Calculated properties

compound; space group; theory; remark; result; observed
Rb3LaIrO6; R-3c; PBEsol; -; "maximum magnetic moment on an individual atom 1.00 μ_B; magnetization 0.00 T; ferromagnetic stabilization energy relative to the lowest competing magnetic order -37 meV per magnetic atom"; -
Sr16Cr7W8SbO48; P1; r²SCAN+U; -; "maximum magnetic moment on an individual atom 2.34 μ_B; magnetization 0.15 T; ferromagnetic stabilization energy relative to the lowest competing magnetic order -77 meV per magnetic atom"; -
Pt2NiAl; P4/mmm; r²SCAN+rVV10; -; "maximum magnetic moment on an individual atom 0.68 μ_B; magnetization 0.18 T; magnitude of the spin polarization at the Fermi level 52 %; ferromagnetic stabilization energy relative to the lowest competing magnetic order 14 meV per magnetic atom"; -
FeAl; Imma; r2SCAN; -; "maximum magnetic moment on an individual atom 2.38 μ_B; magnetization 0.00 T; magnitude of the spin polarization at the Fermi level 0.00 %; ferromagnetic stabilization energy relative to the lowest competing magnetic order -41.9 meV per magnetic atom"; FeAl (Pm-3m): ordered moment 0 μB (for Fe)
TiTa3Co8Ga3Si; Pm-3m; r2SCAN; -; "maximum magnetic moment on an individual atom 1.17 μ_B; magnetization 0.46 T; magnitude of the spin polarization at the Fermi level 100 %; ferromagnetic stabilization energy relative to the lowest competing magnetic order 132 meV per magnetic atom"; -
NiMn2O4; P4122; r²SCAN+U; -; "maximum magnetic moment on an individual atom 3.94 μ_B; magnetization 0.94 T; ferromagnetic stabilization energy relative to the lowest competing magnetic order -40 meV per magnetic atom"; NiMn2O4 (phase not stated): saturation moment per atom 0.25 μB (4.2 K, cation distribution parameter y = 0.93)
HgMnTeO6; P-31c; r²SCAN+U; the magnetic order is undecided; "maximum magnetic moment on an individual atom 2.63 μ_B; magnetization 0.32 T; ferromagnetic stabilization energy relative to the lowest competing magnetic order 0.0 meV per magnetic atom"; -
Al3MoO6; R-3; r²SCAN+U; -; "maximum magnetic moment on an individual atom 1.58 μ_B; magnetization 0.00 T; ferromagnetic stabilization energy relative to the lowest competing magnetic order -679 meV per magnetic atom"; -
CsV3O6; P21/m; r2SCAN; the magnetic order is undecided; "maximum magnetic moment on an individual atom 1.04 μ_B; magnetization 0.30 T"; -
Li2MnC; P6/mmm; r2SCAN; -; "maximum magnetic moment on an individual atom 3.02 μ_B; magnetization 0.00 T; magnitude of the spin polarization at the Fermi level 0.00 %; ferromagnetic stabilization energy relative to the lowest competing magnetic order -132 meV per magnetic atom"; -
Co15Pt5Cu3Ge; P-3m1; r2SCAN; the magnetic order is undecided; "maximum magnetic moment on an individual atom 2.06 μ_B; magnetization 1.21 T; magnitude of the spin polarization at the Fermi level 47 %; ferromagnetic stabilization energy relative to the lowest competing magnetic order 0.0 meV per magnetic atom"; -
WFeAl4; P4/mmm; r2SCAN; -; "maximum magnetic moment on an individual atom 1.24 μ_B; magnetization 0.00 T; magnitude of the spin polarization at the Fermi level 0.00 %; ferromagnetic stabilization energy relative to the lowest competing magnetic order -112.2 meV per magnetic atom"; -
Ni6Pt; C2/m; r2SCAN; -; "maximum magnetic moment on an individual atom 0.85 μ_B; magnetization 0.72 T; magnitude of the spin polarization at the Fermi level 75 %; ferromagnetic stabilization energy relative to the lowest competing magnetic order 57 meV per magnetic atom"; -
V3W2O12; Pbcn; r2SCAN; -; "maximum magnetic moment on an individual atom 0.52 μ_B; magnetization 0.13 T; magnitude of the spin polarization at the Fermi level 77 %; ferromagnetic stabilization energy relative to the lowest competing magnetic order 7 meV per magnetic atom"; -
Dy5W(BO3)6; P-1; r2SCAN; "4f moments left out; the magnetic order is undecided"; "maximum magnetic moment on an individual atom 1.52 μ_B; magnetization 0.10 T; ferromagnetic stabilization energy relative to the lowest competing magnetic order -0.3 meV per magnetic atom"; -
antiperovskite manganese nickel nitride; -; r2SCAN; -; "maximum magnetic moment on an individual atom 3.08 μ_B; magnetization 0.00 T; magnitude of the spin polarization at the Fermi level 0.00 %; ferromagnetic stabilization energy relative to the lowest competing magnetic order -42 meV per magnetic atom"; -
Ba4CoTa3O12; Im-3m; r2SCAN; -; "maximum magnetic moment on an individual atom 2.23 μ_B; magnetization 0.00 T; ferromagnetic stabilization energy relative to the lowest competing magnetic order -22.8 meV per magnetic atom"; -
Fe6Co6Si5Te3; P-6; r2SCAN; the magnetic order is undecided; "maximum magnetic moment on an individual atom 2.60 μ_B; magnetization 0.00 T; magnitude of the spin polarization at the Fermi level 0.00 %; ferromagnetic stabilization energy relative to the lowest competing magnetic order -4 meV per magnetic atom"; -
Ca2V3O8; C2/m; HSE06; the magnetic order is undecided; "maximum magnetic moment on an individual atom 0.79 μ_B; magnetization 0.22 T; ferromagnetic stabilization energy relative to the lowest competing magnetic order 0.0 meV per magnetic atom"; -
Fe2MnGa; P4/mmm; r2SCAN; -; "maximum magnetic moment on an individual atom 3.16 μ_B; magnetization 1.88 T; magnitude of the spin polarization at the Fermi level 68 %; ferromagnetic stabilization energy relative to the lowest competing magnetic order 29 meV per magnetic atom"; -
CoIr4; I4/m; r2SCAN; the magnetic order is undecided; "maximum magnetic moment on an individual atom 1.97 μ_B; magnetization 0.00 T; magnitude of the spin polarization at the Fermi level 0.00 %; ferromagnetic stabilization energy relative to the lowest competing magnetic order -3 meV per magnetic atom"; -
Ba2LaV2O7; I4/mmm; r2SCAN; -; "maximum magnetic moment on an individual atom 1.20 μ_B; magnetization 0.00 T; ferromagnetic stabilization energy relative to the lowest competing magnetic order -11 meV per magnetic atom"; -
Cu3AuO4; P2/m; r2SCAN; -; "maximum magnetic moment on an individual atom 0.59 μ_B; magnetization 0.00 T; magnitude of the spin polarization at the Fermi level 0.00 %; ferromagnetic stabilization energy relative to the lowest competing magnetic order -30 meV per magnetic atom"; -
KZrBi; I4/mmm; r²SCAN+rVV10; -; "maximum magnetic moment on an individual atom 0.41 μ_B; magnetization 0.00 T; magnitude of the spin polarization at the Fermi level 0.00 %; ferromagnetic stabilization energy relative to the lowest competing magnetic order -15 meV per magnetic atom"; -
Cr3Os2Ag2; I4/mmm; r2SCAN; -; "maximum magnetic moment on an individual atom 2.98 μ_B; magnetization 0.85 T; magnitude of the spin polarization at the Fermi level 27 %; ferromagnetic stabilization energy relative to the lowest competing magnetic order 6 meV per magnetic atom"; -
LiSr5GdMg5O12; P21/m; r2SCAN; the magnetic order is undecided; "maximum magnetic moment on an individual atom 6.87 μ_B; magnetization 0.26 T; ferromagnetic stabilization energy relative to the lowest competing magnetic order 0.0 meV per magnetic atom"; -
Ag2Rh2O7; Fd-3m; SCAN; -; "maximum magnetic moment on an individual atom 0.59 μ_B; magnetization 0.28 T; magnitude of the spin polarization at the Fermi level 85 %; ferromagnetic stabilization energy relative to the lowest competing magnetic order 36 meV per magnetic atom"; -
Mn3Pd2; Pmmm; r²SCAN+rVV10; -; "maximum magnetic moment on an individual atom 4.11 μ_B; magnetization 0.00 T; magnitude of the spin polarization at the Fermi level 0.00 %; ferromagnetic stabilization energy relative to the lowest competing magnetic order -216 meV per magnetic atom"; -
Ca3V12O29(BO3); P1; HSE06; the magnetic order is undecided; maximum magnetic moment on an individual atom 1.48 μ_B; -
NaMnAs; P4/nmm; r2SCAN; -; "maximum magnetic moment on an individual atom 3.96 μ_B; magnetization 0.00 T; ferromagnetic stabilization energy relative to the lowest competing magnetic order -461 meV per magnetic atom"; ordered moment 4 μB (tetragonal Cu2Sb-type, powder, for Mn, neutron diffraction)
Sc3Ti2Pt3; P63/mcm; r2SCAN; -; "maximum magnetic moment on an individual atom 0.54 μ_B; magnetization 0.18 T; magnitude of the spin polarization at the Fermi level 6 %; ferromagnetic stabilization energy relative to the lowest competing magnetic order 10 meV per magnetic atom"; -
Ni2PdPt2; R-3m; r2SCAN; -; "maximum magnetic moment on an individual atom 1.11 μ_B; magnetization 0.00 T; magnitude of the spin polarization at the Fermi level 0.00 %; ferromagnetic stabilization energy relative to the lowest competing magnetic order -20 meV per magnetic atom"; -